trigonal At₃CsRb₂ (space group P3̄m1), +0.5% (0001) biaxial strain by HSE06 -> theoretical band gap Eg 3.9 eV
monoclinic BaCaF₈Sn (space group Cm) by PBEsol -> mean atomic volume 16 Å³/atom
Ruddlesden-Popper Ba₂O₄Zr (space group I4/mmm) by LDA -> mean atomic volume 16 Å³/atom; vs experiment: volume 17.16 Å³/atom (diffraction)
cubic RuY (space group Pm3̄m) by HSE06 -> theoretical band gap Eg 0.0 eV
orthorhombic Ag₃AuLa₂Si₄ (space group C222), at p = 1.5 GPa by PBEsol (remark: without LO-TO splitting) -> highest optical phonon frequency at Γ 438 cm-1
MgVRu2 (space group P4/mmm) by HSE06 -> theoretical band gap Eg 0.0 eV
orthorhombic Nb₂Sb₃Ta (space group Imm2), at p = 3 GPa by MACE-MPA-0 (machine-learned potential) -> min. optical phonon freq. at Γ (imag. as negative) 45.63 cm-1
BaSr2S3 (space group P-3m1) by RPA@r2SCAN -> enthalpy of formation -2.5 eV/atom
tetragonal B₂NRh₂Sr (space group I4/mmm) by optPBE-vdW -> electronic density of states near the Fermi level (within about 0.2 eV) 0.257 states/eV per atom, Voigt–Reuss–Hill shear modulus 67.71 GPa, Young's modulus (Voigt–Reuss–Hill average) 179.2 GPa, C11 214.9 GPa, C12 162.9 GPa, C13 116.0 GPa
tetragonal CGa₄O₄ (space group I4̄) by HSE06 (remark: without LO-TO splitting) -> highest optical phonon frequency at Γ 783 cm-1
triclinic As₂OSSe (space group P1) by PET-MAD-S 1.6+D3(BJ) (machine-learned potential) (remark: without LO-TO splitting) -> highest optical phonon frequency at Γ 699 cm-1
orthorhombic Pt₂SnY₂ (space group Immm) by SOGGA (remark: doubtful: it includes the strain energy of another functional's geometry) -> enthalpy of formation -1.1 eV/atom